crystal & space group & case & functional & remark & result & experiment \\
\hline
ordered InGa0.5Al0.5S3 & Cm & - & GGA-PBEsol & - & calculated E_g^dir 1.551 eV & - \\
zinc-blende GaBi & F-43m & under uniaxial strain of +1% in the [110] direction & PW91 & - & density of states within about 0.2 eV of the Fermi energy 0.096 states/eV per atom & - \\
double perovskite ScBa2TaO6 & Fm-3m & P4/mmm order with 100% unlike pairs & MACE-MPA-0 (machine-learned potential) & - & total energy with respect to the Pmm2-ordered phase -62.09 meV atom⁻¹ & - \\
Mn2SnS4 & Cmmm & +2.4% biaxial strain in the (001) plane & GGA-PBEsol & - & maximum atom-resolved spin moment 4.120 Bohr magnetons; total energy per atom referenced to zero strain 6.742 meV atom⁻¹; direction-averaged in-plane stress σ_ip (positive for tension) 2.464 GPa & - \\
ordered In0.5Ga0.25Al0.25As & Cm & - & r²SCAN & - & electron effective mass 0.05 m0 & - \\
V2W3N5 & P-6m2 & - & r²SCAN & doubtful: it includes the strain energy of another functional's geometry & E_f -0.69 eV atom⁻¹ & - \\
cubic LaTiO3 & - & - & r²SCAN & - & mean atomic volume 12.2 A^3/atom & volume = 12.05 Å³/atom (diffraction) \\
HfCoB2 & I-4m2 & - & r²SCAN & doubtful: it includes the strain energy of another functional's geometry & E_f -0.41 eV atom⁻¹ & - \\
VFeSb & F-43m & - & SevenNet-l3i5 (machine-learned potential) & - & compression modulus 208 GPa & - \\
SnSiO4 & P-421m & on the lattice of SnGeO4 & LAK & - & calculated E_g^dir 1.971 eV & - \\
Pb2SnHfO6 & P4mm & - & SevenNet-0 (machine-learned potential) & - & lowest ω_opt(Γ) (< 0 if imaginary) -56.37 cm-1 & - \\
FePtNi6 & Pmm2 & - & LDA (VWN) & - & calculated E_gap 0.00 eV & - \\
TaV3O8 & Amm2 & +1% uniaxial strain along [010] & GGA-PBEsol & - & longest V–X distance (X = first-shell neighbor) 2.027 Å; strain averaged over the two transverse directions -0.438 % & - \\
Sr3Ru2O5Br2 & I4/mmm & ε_biax = -3% in the (001) plane & GGA-PBEsol & - & mean atomic volume 16.9 A^3/atom & - \\
ordered Al0.5Ga0.5Sb0.625As0.375 & P3m1 & - & PET-OMat-S (machine-learned potential) & - & lowest ω_opt(Γ) (< 0 if imaginary) 25.02 cm-1 & - \\
cubic WO3 & - & - & PBE0@PBE & - & calculated E_g^dir 3.829 eV & WO3 (P21/c): smallest direct gap = 3.5 eV (direct optical gap, photoelectrochemical) \\
CoTe2 & - & atomically thin sheet, -1% in-plane biaxial strain & MS2 & - & work function φ 5.35 eV & - \\
Ba2RuTaO6 & P4/mmm & - & revPBE & - & net magnetic moment μ 0.10 μB per atom & - \\
ordered Ba0.5Sr0.5Zr0.5Ti0.5O3 & Pmm2 & - & LDA & - & E_f -3.61 eV atom⁻¹ & - \\
ordered Hf0.25Ti0.75Si & Pm & ε_biax = -2% in the (001) plane & r²SCAN & - & density of states within about 0.2 eV of the Fermi energy 0.264 states/eV per atom & - \\
orthorhombic Ca2Si & Pnma & -1% uniaxial strain along [010] & GGA-PBEsol & without LO-TO splitting & highest phonon wavenumber at q = 0 (without LO–TO splitting) 265 cm-1 & - \\
HfZr2TaMo2 & Imm2 & ε_biax = -3% in the (001) plane & GGA-PBEsol & - & calculated E_gap 0.00 eV & - \\
ordered Mg0.5Cd0.5SnO3 & R3 & - & GGA-PBEsol & - & mean atomic volume 12.1 A^3/atom & - \\
BaHfAu4Al4 & P4mm & - & PET-OMat-S (machine-learned potential) & - & compression modulus 81 GPa & - \\
ordered Hf0.25Zr0.25Ti0.5O2 & C222 & under uniaxial strain of +1.5% in the [010] direction & r²SCAN & doubtful & electron effective mass 0.86 m0 & - \\
ZnIn2Se4 & I-4 & - & GGA-PBEsol & - & E_f -0.57 eV atom⁻¹ & - \\
ordered Hf0.5Ti0.5O2 & I4_1md & ε_biax = +1.5% in the (001) plane & HSE & - & calculated E_gap 3.89 eV & Hf0.5Ti0.5O2 (orthorhombic, Pbcn): optical gap = 3.42 eV (film, as deposited, indirect allowed transition, XPS Hf:Ti 0.48:0.52, optical absorption) \\
FeRu & P4/mmm & under uniaxial strain of +1% in the [100] direction & r2SCAN+rVV10 & doubtful & mean atomic volume 11.8 A^3/atom & - \\
NiAl & R-3m & - & MACE-MPA-0 (machine-learned potential) & - & mean atomic volume 12.5 A^3/atom & NiAl (Pm-3m): volume = 11.96 Å³/atom (diffraction) \\
Pb3SnTe4 & P4/mmm & ε_biax = -2.4% in the (001) plane & GGA-PBE & - & perpendicular strain ε_⊥ along the (001) normal 0.155 % & - \\
Mg14SnSb & Amm2 & ε_biax = +1.2% in the (001) plane & GGA-PBEsol & - & density of states within about 0.4 eV of the Fermi energy 0.411 states/eV per atom; direction-averaged in-plane stress σ_ip (positive for tension) 0.897 GPa & - \\
Nb4C3Al MAX phase & - & - & GGA-PBEsol & - & mean atomic volume 12.7 A^3/atom & - \\